Calculated properties

[MS2] cementite (Fe3C) (Pnma): net magnetization = 1.57 Bohr magnetons per atom; vs expt.: saturation moment per atom 1.2 μB (cementite, 291 K, average per Fe atom at 18 C)
[rev-vdW-DF2] cesium metavanadate (Pbcm, no. 57): volume = 19.2 Å³ per atom; vs expt.: volume 19.11 Å³/atom (diffraction)
[PBE0] γ′-trinickel aluminide (Pm-3m, no. 221): lattice constant a = 3.541 Å; vs expt.: a = 3.57 Å (property table)
[revTPSS] Ni3TeO6 (R3): calculated smallest direct band-gap energy Eg,dir = 0.80 eV; vs expt.: band gap 2.6 eV (single crystal, optical transmittance)
[DFT (r2SCAN)] B19 TiPd (Pmma): Ti spin moment = 0.71 Bohr magnetons
[evGW0] KIn(TeO3)2 (Pnma, no. 62), with r2SCAN cell and atomic positions: calculated smallest direct band-gap energy Eg,dir = 5.26 eV
[rev-vdW-DF2] GaMo4S8 (F-43m, no. 216): net magnetization = 0.08 Bohr magnetons per atom
[SCAN] sodium trititanate (P2_1/m, no. 11): ΔHf = -3.06 eV/atom; vs expt.: formation enthalpy -850 kcal/mol (298 K)
[DD-r²SCANH] Na3VB6O13 (P2_12_12_1, no. 19), with r2SCAN cell and atomic positions: calculated energy gap = 7.49 eV
[DFT (LDA)] zirconium tungstate (P2_13, no. 198): lattice constant a = 9.122 Å; vs expt.: a = 9.154 Å (cubic)
[AM05] cesium silver bismuth bromide double perovskite: isotropic shear modulus = 7.91 GPa, tensile modulus (isotropic) = 21.2 GPa, ν_iso = 0.342, elastic modulus C11 = 34.9 GPa, elastic modulus C12 = 16.2 GPa, elastic modulus C13 = 16.2 GPa; vs expt.: Young's modulus 22.6 GPa, C11 40.2 GPa (single crystal, 293 K, Brillouin light scattering), C12 17.63 GPa (single crystal, inelastic X-ray scattering)
[PBE+U] K2Mn(SO4)2·2H2O (P-1) (remark: in its own antiferromagnetic order): net magnetization = 0.00 Bohr magnetons per atom
[RPA] orthorhombic dimolybdenum carbide, with r2SCAN cell and atomic positions: cohesive energy (Ec) = 6.74 eV/atom; vs expt.: Mo2C (β, hexagonal, P63/mmc): cohesive energy 7.18 eV per atom (atomization energy from thermochemical data at 298 K)
[PBE0] Tl2Hg3Se4 (C2/c, no. 15): ΔHf = -0.36 eV/atom
[r²SCANh] cubic BaZrO3 (Pm-3m): ion-clamped dielectric constant = 4.28; vs expt.: electronic permittivity 4
[optB88-vdW] tungsten: vL = 5.13 km s⁻¹, shear-wave speed = 2.76 km s⁻¹, Debye temperature TD = 363 K; vs expt.: longitudinal speed of sound 5410 m/s, or 5.41 km/s (polycrystal, drawn), transverse speed of sound 2.89 km/s (polycrystal, 295 K), Debye temperature 384 K (from elastic constants, T to 0 K)
[vdW-DF2] cubic niobium-tin: volume = 20.0 Å³ per atom; vs expt.: volume 18.64 Å³/atom (diffraction)
[rev-vdW-DF2] almandine (Fe3Al2Si3O12): Fe spin moment = 3.45 Bohr magnetons
[AM05] lithium zinc phosphide (F-43m, no. 216): volume = 15.2 Å³ per atom; vs expt.: volume 16.08 Å³/atom (diffraction)
[HSEsol] neodymium ditelluride (P4/nmm, no. 129) (remark: 4f levels left out): calculated energy gap = 0.00 eV; vs expt.: band gap 0.48 eV
[r²SCANh] rock-salt rubidium fluoride (Fm-3m, no. 225): ΔHf = -2.88 eV/atom; vs expt.: formation enthalpy -558 kJ/mol (298 K, thermochemical tables)
[DFT (PBE)] gillespite I (BaFeSi4O10): calculated smallest direct band-gap energy Eg,dir = 1.24 eV
[revPBE] spinel cadmium chromium sulfide (Fd-3m, no. 227): calculated smallest direct band-gap energy Eg,dir = 1.01 eV
[DFT (PBE)] Na2Zn3(SeO3)4 (C2/c): lattice constant a = 12.704 Å, unit-cell parameter b = 6.780 Å, lattice parameter c = 14.946 Å, lattice parameter β = 89.99 degrees